Simulation summary

With DFT-PBEsol, we obtain for B2 Cr1 Ga1 O6 in R-3, rhombohedral a net magnetic moment μ of 0.30 μ_B/atom.

Calculations on Mo1 Se6 Sn1 Zr1 in P3m1, trigonal with DFT (LDA) yield a mean density of states in a window of roughly ±0.2 eV centred on EF of 0.282 states/eV per atom.

With DFT-HSE06, we obtain for 87R-SiC (uniaxial [1-100] strain of +1.5%) an average strain perpendicular to the loading direction of -0.211 %.

With DFT-HSE06, we obtain for Ir3 Mo1 Ti4 in I4/mmm, tetragonal (in the unit cell of Hf4MoIr3) a calculated band gap of 0.00 eV.

With rev-vdW-DF2, we obtain for MnN2Se2 in P-3m1 an E_form of -0.27 eV per atom.

Calculations on ordered Hf0.5Ti0.5Br3 in P-31m, trigonal with r²SCAN+D3(BJ) (remark: doubtful: the cell's symmetry or starting geometry may have kept it from a lower structure) yield a mean density of states in a window of roughly ±0.2 eV centred on EF of 0.632 states/eV per atom and a spin polarization ratio near the Fermi energy of 84.17 %.

Calculations on LiBa2O6I in Fm-3m with DFT-PBEsol yield a mean atomic volume of 13.5 Å³/atom.

Calculations on Re1 S2 Se1 Sn1 Te1 in Cm, monoclinic (biaxially strained by -3% in the (010) plane) with DFT-r2SCAN yield a longest center-to-vertex distance in the S coordination polyhedron of 2.585 angstrom and a (010) out-of-plane strain of 1.067 %.

Calculations on Ag8 Cu1 in C2/m, monoclinic with EAM (force field) (remark: without LO-TO splitting) yield a highest optical phonon frequency at Γ of 181 cm-1.

Calculations on Cs2NaYbF6 in Fm-3m with DFT-HSE06 (remark: 4f levels left out) yield a calculated direct gap Eg,dir of 9.171 eV.

With WC, we obtain for Bi2 S2 Se1 in Immm, orthorhombic a mean atomic volume of 29.5 Å³/atom.

With DFT-PBEsol, we obtain for Co3 Fe1 Mn1 Ni2 Pt1 in P2/m, monoclinic (biaxially strained by +2.4% in the (001) plane) a mean atomic volume of 11.7 Å³/atom.

Calculations on C16H11IO in P1, triclinic with DFT (LDA) (remark: doubtful) yield an electron effective mass m* of 5.08 m_0.

Calculations on A15 Nb3Sn (+3% (001) biaxial strain, out-of-plane dimension fixed) with DFT-PBEsol (remark: doubtful) yield a strain-induced change in total energy of 31.00 meV/atom.

With SOGGA11, we obtain for Ge2 Si7 Sn5 in R3m, rhombohedral (under 1 GPa pressure) a mean atomic volume of 25.0 Å³/atom.

With PBEsol+D3, we obtain for Ag3 P1 S4 in Pmn21, orthorhombic a calculated band gap of 1.25 eV. Measurements on it find a band gap of 2.43 eV (powder, diffuse reflectance).

With rev-vdW-DF2, we obtain for H1 Ni1 S2 in Pmn21, orthorhombic a mean atomic volume of 14.4 Å³/atom.

With DFT-PBEsol, we obtain for an atomically thin sheet of Ga3 Hg3 Se4 Te2 (remark: doubtful) an electron work function of 4.98 eV.

Calculations on Br2 Hf1 I4 In2 in C2/m, monoclinic (+3% (100) biaxial strain, out-of-plane dimension fixed) with DFT-r2SCAN (remark: doubtful) yield a hole eff. mass (directional harmonic avg.) of 0.985 m_0.

With OFR2, we obtain for ε-Pu (remark: not the ground state) a mean atomic volume of 25.2 Å³/atom. Experimentally, Pu (P21/m) has a volume of 20.03 Å³/atom (diffraction).

Calculations on Cu4 P5 U2 in I4/mmm, tetragonal with DFT-PBEsol yield a mean density of states in a window of roughly ±0.4 eV centred on EF of 0.939 states/eV per atom, a spin polarization ratio near the Fermi energy of 51.39 % and a maximum spin magnetic moment on a single atom of 1.216 μ_B.

With r²SCAN-L, we obtain for Rh in Fm-3m (+2% uniaxial strain along [110]) a mean density of states in a window of roughly ±0.2 eV centred on EF of 1.429 states/eV per atom, a Fermi-surface average of vF of 5.651 10⁵ m/s, a strain-induced change in total energy of 6.777 meV/atom and a uniaxial normal stress (compression negative) of 7.240 GPa.

Calculations on Al1 Mo4 Ti5 in P4/mmm, tetragonal with EAM (force field) yield a lowest zone-center optical phonon frequency (negative if imaginary) of 66.78 cm-1.

With DFT-PBEsol, we obtain for Ga3 Ni1 Pd1 Pt1 Zr3 in P-62m, hexagonal an E_form of -0.84 eV per atom.